Formula	Symmetry	Theory	Result	experiment
Hg₂C	Fm-3m	DFT (LDA)	calculated energy gap 0.00 eV	-
NaLuTe₂	R-3m	PBEsol+U	calculated energy gap 1.04 eV	-
C₆H₁₆O₁₄	P-1	HSE06+D3	volume per atom 7.2 Å3/atom	volume 7.50 Å³/atom (295 K, diffraction)
CoAg₇	I4/mmm	EAM (force field)	G_Hill 38.87 GPa; E_Hill 104.8 GPa; Poisson's ratio from the Hill-averaged bulk and shear moduli 0.347; longitudinal sound velocity vl (polycrystalline) 4.012 km/s; S-wave velocity of the polycrystalline material 1.940 km/s; ΘD (elastic) 255.7 K	-